{"compound": "CuAu-ordered AlGaN2", "space_group": "P-4m2", "system": "ε_biax = +2% in the (001) plane, all other strains zero", "method": "HSE06@PBE", "calculated band gap [eV]": 3.85}
{"compound": "wurtzite gallium nitride", "space_group": "P6_3mc", "system": "uniaxial [1-100] strain of +1.2%", "method": "DFT-PBEsol", "volume [Å³ per atom]": 11.4, "observed": "unstrained GaN (P63mc): volume = 11.52 Å³/atom (diffraction)"}
{"compound": "NiAs-type manganese selenide", "space_group": "P6_3/mmc", "system": "biaxially strained by +3% in the (0001) plane", "method": "DFT-PBE", "lowest optical phonon at the zone centre (negative if imaginary) [cm⁻¹]": 64.82}
{"compound": "ferrous chloride", "space_group": "C2/m", "system": "keeping the MnCl2 lattice", "method": "rVV10", "net magnetic moment [μB per atom]": 0.00, "observed": "unstrained FeCl2 (R-3m): saturation moment per atom = 1.467 μB (single crystal, in a saturating field, 4.2 K, saturation magnetisation above the metamagnetic transition)"}
{"compound": "Li16Ta2As8O", "space_group": "R-3", "method": "MACE-MPA-0 (machine-learned potential)", "shear modulus (Hill average) [GPa]": 23.48, "Young's modulus (Hill average) [GPa]": 58.59, "elastic constant C11 [GPa]": 70.04, "elastic constant C12 [GPa]": 22.33, "elastic constant C13 [GPa]": 21.80, "elastic constant C33 [GPa]": 76.66}
{"compound": "VZrRuN3", "space_group": "P-6", "method": "DFT-PBEsol", "volume [Å³ per atom]": 10.4}
{"compound": "Al3B5As8", "space_group": "Pm", "method": "DFT (LDA)", "density of states within about 0.4 eV of the Fermi level [states/eV per atom]": 0.185}
{"compound": "Ni5Ge2Si3", "space_group": "C2/m", "method": "DFT-PBEsol", "mean distance from the Ni site to its first shell of neighbours [Å]": 2.692}